We ran PBE+SOC on PtSn2 (space group Fm-3m) (in the unit cell of PtGa2) and found that its density of states within about 0.2 eV of the Fermi level is 0.289 states/eV per atom and its mean Fermi velocity is 7.510 10⁵ m/s.
We ran GGA-PBEsol on MoNi (space group R-3m) and found that its lowest optical phonon at the zone centre (negative if imaginary) is 109.7 cm⁻¹.
When HfSi5C5Sn (space group P3m1) is calculated with rSCAN (remark: doubtful), the density of states within about 0.4 eV of the Fermi level is 0.176 states/eV per atom.
When Cs2S3 (space group Cmc21) (+1% biaxial strain in the (010) plane) is calculated with GGA-PBEsol, the lattice constant a is 7.639 Å, the lattice constant b is 10.86 Å, the lattice constant c is 8.014 Å, the density is 3.616 g/cm³, the mean distance to the nearest neighbour is 2.607 Å and the shortest distance from S to its first shell of neighbours is 2.090 Å. In the lab, Cs2S3 (Cmc21) shows a = 7.712, b = 10.939, c = 8.111 Å (diffraction, on the paper's own axes). In the lab, unstrained Cs2S3 (Cmc21) shows a density of 3.47 g/cm³.
When a 2D sheet of HfSnSe4 (uniaxial Δa/a_0 = +2%, with a the shortest lattice vector) is calculated with GGA-PBE, the work function is 6.0 eV.
When ordered LiBa0.5Sr0.5H3 (space group P4/mmm) is calculated with PBE0@PBE, the theoretical smallest direct gap is 3.629 eV.
We ran GGA-PBEsol on Al2ScN3 (space group P3m1) and found that its theoretical smallest direct gap is 2.945 eV.
When Rb2NaBiCl6 (space group P4/mmm) (-1% biaxial strain in the (001) plane) is calculated with GGA-PBE, the strain normal to the (001) plane is 0.583 %.
We ran mBJ on ordered In0.5Ga0.5S (space group I222) and found that its hole mass (harmonic mean over directions) is 0.603 m_e.
When ordered Ga0.5Al0.5Sb (space group Pmn2_1) is calculated with DFT-LDA, the volume is 28 Å³/atom.
We ran GGA-PBE on PbCaFeBiO6 (space group F-43m) and found that its magnetic moment is 0.3 μB/atom.
We ran PET-OMAD-S (machine-learned potential) on TaNbAsSb (space group Imm2) (remark: without LO-TO splitting) and found that its highest zone-center phonon is 273 cm-1.